Calculated properties

crystal & symmetry & system & functional & remark & result & experiment \\
\hline
AlGaInSb3 & P3m1 & - & r2SCAN & - & mean atomic volume 31.2 Å^3/atom & - \\
RbGeBrI2 & Cm & +3.6% uniaxial strain along [001], other dimensions held & PBEsol & - & average nearest-neighbor distance 2.868 angstrom; shortest bond length from Rb to its first coordination sphere 3.705 angstrom; longest Rb–X distance (X = first-shell neighbor) 4.182 angstrom & - \\
AlGa3S6 & Cm & - & HSE06@PBE & - & calculated band-gap energy 2.04 eV & - \\
zinc(II) oxide & P6_3mc & - & PBE & - & formation energy per atom -1.42 eV per atom & ZnO (zincite, P63mc): formation enthalpy = -348 kJ/mol (298 K) \\
CaF2-type cobalt disilicide & - & - & LDA & - & formation energy per atom -0.61 eV per atom & formation enthalpy = -24.6 kcal/mol (298 K) \\
WGeSi & Cm & +2.4% uniaxial strain along [100] & SevenNet-l3i5 (machine-learned potential) & - & mean atomic volume 14.6 Å^3/atom & - \\
In2SeS & - & isolated sheet & PBEsol & doubtful & E_vac − E_VBM 6.11 eV & - \\
SnZnLi2Se4 & I-4 & - & PBE & - & mean atomic volume 25.5 Å^3/atom & SnZnLi2Se4 (Pc): volume = 24.45 Å³/atom (296 K, diffraction) \\
MoW2Ta2 & I4mm & - & EAM (force field) & - & mean atomic volume 16.6 Å^3/atom & - \\
InBPSb & R3m & at 3 GPa & MACE-MPA-0 (machine-learned potential) & - & lowest Γ-point phonon frequency excluding acoustic modes (imaginary reported as negative) 63.79 cm⁻¹ & - \\
NiRuGe4 & R-3m & +2% biaxial strain in the (11-20) plane & PBE & - & density of states N(E) averaged over approximately E_F ± 0.2 eV 0.485 states/eV per atom; E_strained − E_unstrained 4.548 meV per atom; mean in-plane normal stress in the tension-positive convention 2.039 GPa & - \\
MoWO6 & P4mm & +2.4% biaxial strain in the (001) plane & PBE & doubtful & E_strained − E_unstrained 19.77 meV per atom & - \\